AlGa3As4 in Amm2, at 4 GPa; DFT (PBE); frequency of the lowest Γ-point optical mode (negative values denote imaginary frequencies) 53.48 cm⁻¹
cubic TiSrO3 in Pm-3m; HSEsol; calculated VBM–CBM gap 3.3 eV [expt.: band gap = 3.3 eV (cubic perovskite, indirect, approximate)]
Al2GaPt2 in P3m1; DFT (PBEsol); atomic volume 16 Å3/atom
NbFeO4 in Cmmm, +2% biaxial strain in the (001) plane, other dimensions held; DFT (PBEsol) (remark: not the ground state); magnetization M 0.8 μB per atom
CSi5 in P3m1; r2SCAN meta-GGA; heat of formation 0.3 eV per atom
Cr4TiHf in P-3m1; DFT (PBE); magnetization M 0.0 μB per atom
VWO4 in Pna2_1; PBE+U; cell length a 5.001 angstrom; cell parameter along the b axis 11.80 angstrom; c-axis length 4.577 angstrom
NiO in P4_2/mnm; WC; DOS within ~0.2 eV of EF 1.106 states/eV per atom
orthorhombic NiGe in Pnma, +0.75% biaxial strain in the (001) plane; DFT (PBE); DOS within ~0.2 eV of EF 0.317 states/eV per atom; strain energy per atom 1.004 meV per atom; average in-plane stress (tensile positive) 1.583 GPa
PbSnNa2I6 in P4/mmm; PET-OMAD-S (machine-learned potential); atomic volume 47 Å3/atom
thortveitite-type Mn2P2O7; r2SCAN meta-GGA; highest spin moment of any atom 4.590 μ_B
MgGeO2 in Amm2, on the lattice of MgSnO2; rev-vdW-DF2; mean NN distance 2.017 angstrom; mean bond length between the Ge site and its 5 nearest neighbours 2.218 angstrom
MnBi in P63/mmc, at 4.5 GPa; DFT (PBEsol); volume change -5.878 %
θ-Al2O3 in C2/m; rigid-ion Morse (force field); atomic volume 9 Å3/atom [expt.: volume = 9.37 Å³/atom (diffraction)]
NaCl-type ScSe; PET-MAD-S 1.6 (machine-learned potential) (remark: without LO-TO splitting); highest phonon wavenumber at q = 0 (without LO–TO splitting) 249 cm⁻¹
PtSnS4 in P2/m; PBE+D3(BJ); cell length a 5.299 angstrom; cell parameter along the b axis 3.632 angstrom; c-axis length 6.257 angstrom; mass density 6.096 g/cm^3; mean NN distance 2.430 angstrom; conventional unit-cell parameter β 90.78 °
wurtzite CdSe, +3% uniaxial strain along [0001]; r2SCAN meta-GGA; atomic volume 29 Å3/atom [expt.: unstrained CdSe (P63mc): volume = 28.05 Å³/atom (diffraction)]
AlGaNi6 in P4/mmm, at 4.5 GPa; r2SCAN meta-GGA; magnetization M 0.2 μB per atom
InSc2YN4 in I4/mmm; revPBE (remark: doubtful); hole eff. mass (directional harmonic avg.) 0.531 m₀
antifluorite Na2S in Fm-3m, +0.5% biaxial strain in the (001) plane; DFT (PBE); calculated smallest direct gap 2.425 eV
PtSe2, sheet, +1% uniaxial strain in its plane, at right angles to a shortest lattice vector; PBEsol+SOC; ionization potential (IP) 5.5 eV
PbGe3 in P-6m2; r²SCAN+rVV10; DOS within ~0.2 eV of EF 0.124 states/eV per atom
HfLi8O6 in R-3, on the lattice of Li8CeO6; mBJ (remark: doubtful); conduction-band effective mass 2.31 m₀
SnHfTe4 in P3m1; rev-vdW-DF2; DOS within ~0.2 eV of EF 0.381 states/eV per atom
InAgAuPd in F-43m, -0.75% biaxial strain in the (111) plane; DFT-LDA; calculated VBM–CBM gap 0.0 eV
InAlZnO4 in R3m, +2% biaxial strain in the (0001) plane; DFT (PBE); hole eff. mass (directional harmonic avg.) 2.041 m₀; strain energy per atom 7.114 meV per atom; average in-plane stress (tensile positive) 4.815 GPa
InAgRb2Cl6 double perovskite, -1.5% biaxial strain in the (001) plane, other dimensions held; DFT (PBEsol) (remark: doubtful); hole eff. mass (directional harmonic avg.) 0.568 m₀
Pb6SiC5 in Cm; WC (remark: doubtful: it includes the strain energy of another functional's geometry); heat of formation 1.2 eV per atom
InGaS3 in R-3; r²SCAN+D3(BJ); atomic volume 20 Å3/atom
Ge7Si in Pmm2, +3% biaxial strain in the (100) plane, other dimensions held; GFN1-xTB (tight binding); strain energy per atom 19.58 meV per atom; average in-plane stress (tensile positive) 4.015 GPa
ZrCoAs in P4/nmm; RPBE; DOS within ~0.4 eV of EF 0.813 states/eV per atom; total energy with respect to the F-43m-ordered phase 595.8 meV per atom
VNiCaO4 in Pmmn; PBE+U; heat of formation -2.4 eV per atom